First-principles data

We ran r2SCAN+U on Ag1 Cu3 O12 V4 in R3, rhombohedral and found that its mean atomic volume is 9.7 Å3/atom. When Ag1 Cu3 O12 V4 (Im-3) is measured, the volume is 9.64 Å³/atom (300 K, diffraction).